Calculated properties

orthorhombic antiperovskite Ca3SiO (space group Pnma), -2.25% uniaxial strain along [100]; r²SCAN+rVV10; calculated band gap 0.26 eV [observed: unstrained Ca3SiO (Pnma): band gap 0.87 eV (powder, diffuse reflectance)]
FePt12In3 (space group P4/mmm); PBEsol+DMFT; calculated band gap 0.00 eV